Calculated properties

Calculations on monoclinic titanium platinum silicide Ti₃PtSi₄ in Pm, no. 6 ((001) in-plane biaxial strain of +1%) with revTPSS yield a computed VBM–CBM gap of 0.0 eV.
With r²SCAN, we obtain for orthorhombic hafnium titanium germanide HfTiGe₂ in Pmn2₁, no. 31 (with the lattice vectors of HfTiSi₂) a density of states within about 0.2 eV of the Fermi energy of 0.220 states/eV per atom.
With MACE-MPA-0 (machine-learned potential), we obtain for rhombohedral yttrium scandium aluminum antimonide YSc₂Al₂Sb₅ in R3m, no. 160 a G_H of 28.57 GPa, a Hill Young's modulus E_H of 73.19 GPa, an elastic constant C11 of 85.69 GPa, an elastic constant C12 of 30.38 GPa, an elastic constant C13 of 43.75 GPa and an elastic constant C33 of 98.67 GPa.
With HSE06@PBE, we obtain for trigonal magnesium zinc oxide Mg₂ZnO₃ in P3̄m1, no. 164 ((0001) in-plane biaxial strain of +1.2%) a computed min. direct gap of 5.280 eV.
With GGA-PBE, we obtain for tetragonal silver gold nitride AgAu₂N in P4/mmm, no. 123 (+1% (001) biaxial strain, out-of-plane dimension fixed) (remark: without LO-TO splitting) a highest optical phonon frequency at Γ of 440 cm⁻¹.
With GGA-PBE, we obtain for tetragonal strontium titanium tin oxide Sr₂TiSnO₆ in P4/mmm, no. 123 a G_H of 96.09 GPa, a Hill Young's modulus E_H of 239.1 GPa, an elastic constant C11 of 290.1 GPa, an elastic constant C12 of 87.02 GPa and an elastic constant C13 of 87.96 GPa.
Calculations on rhombohedral molybdenum zirconium nitride Mo₃Zr₂N₅ in R3̄m, no. 166 with SCAN yield a computed VBM–CBM gap of 0.0 eV.
Calculations on L10 NiFe in P4/mmm, no. 123 ((001) in-plane biaxial strain of +1.5%) with GGA-PBE yield a density of states within about 0.2 eV of the Fermi energy of 0.632 states/eV per atom, a ⟨v_F⟩ of 4.640 10⁵ m/s, a near-E_F spin polarization of -45.26 % and a maximum local spin moment of 2.658 μ_B. Experimentally, unstrained Fe0.5Ni0.5 (alloy, Fm-3m) has an ordered moment of 2.54 μB (single crystal, for Fe, 300 K, disordered, neutron scattering).
Calculations on litharge (lead(II) oxide) with PBE+D3(BJ) yield a unit-cell edge length a of 4.031 angstrom, a unit-cell edge length c of 4.984 angstrom, a density ρ of 9.153 g/cm^3, an average nearest-neighbour interatomic distance of 2.338 angstrom, a min. Pb–1NN distance of 2.338 angstrom and a maximum distance from Pb to its first-shell neighbors of 2.338 angstrom. In experiments on PbO (P4/nmm), a = 3.97 Å (tP4) and the density is 9.14 g/cm³ (litharge).
With PET-OMat-S (machine-learned potential), we obtain for tetragonal Na₄BN₂Cl in P4/mmm, no. 123 (remark: without LO-TO splitting) a highest optical phonon frequency at Γ of 1604 cm⁻¹.
Calculations on tetragonal NbSeF₂ in P4/mmm, no. 123 with SCAN yield a V/N of 21 Å^3/atom.
With MACE-MPA-0 (machine-learned potential), we obtain for monoclinic Na₃MnCPO₇ in P2₁/m, no. 11 (under uniaxial strain of -2% in the [001] direction) a strain-induced change in total energy of 1.429 meV per atom and a longitudinal stress in uniaxial tension (+) or compression (−) of -1.805 GPa.
With r²SCAN, we obtain for rutile titanium dioxide in P4₂/mnm, no. 136 (under uniaxial strain of +1.5% in the [001] direction) (remark: doubtful: it includes the strain energy of another functional's geometry) a strain-induced change in total energy of 1.019 meV per atom.
Calculations on trigonal gallium silicide GaSi₂ in P3̄m1, no. 164 with PW91 (remark: doubtful) yield a density of states within about 0.2 eV of the Fermi energy of 0.390 states/eV per atom.
With GGA-PBEsol, we obtain for orthorhombic SrSi₆N₈ in Imm2, no. 44 a computed VBM–CBM gap of 3.1 eV. In the lab, it shows a band gap of 3.6 eV (powder, diffuse reflectance edge).
With r²SCAN, we obtain for K2SeBr6 in Fm-3m (-0.5% uniaxial strain along [110]) (remark: doubtful) a harmonic mean of the directional hole effective masses of 1.070 m_0.